Calculated properties

crystal	space group	case	method	remark	volume [Å³/atom]	expt.
tetragonal CdZn₂O₃	I4/mmm	-	SevenNet-l3i5 (machine-learned potential)	-	11.5	-
NaNCO	R3m	-	PBE	-	15.2	volume = 13.93 Å³/atom (diffraction)
cristobalite-type BPO4	I-4	+0.5% biaxial strain in the (110) plane	PBEsol	-	10.7	unstrained BPO4 (I-4): volume = 10.38 Å³/atom (diffraction)
HfSiC2	R3m	-1% uniaxial strain along [0001]	r2SCAN	-	13.0	-
tetragonal TiH₂	-	at 5 GPa	CHGNet 0.3.0 (machine-learned potential)	doubtful: it relaxed to a cell whose proportions differ from the given one's by over 8%	7.1	TiH2 (I4/mmm) at ambient pressure: volume = 7.25 Å³/atom (diffraction)
monoclinic ZrO₂	P2₁/c	-	PET-OMAD-S (machine-learned potential)	-	11.6	volume = 11.72 Å³/atom (diffraction)
cubic ordered Ta₀.₇₅Nb₀.₂₅	Fm3̄m	-	PBEsol	-	17.6	-
trigonal CaCd₂P₂	P3̄m1	-	r2SCAN	-	22.4	volume = 22.28 Å³/atom (diffraction)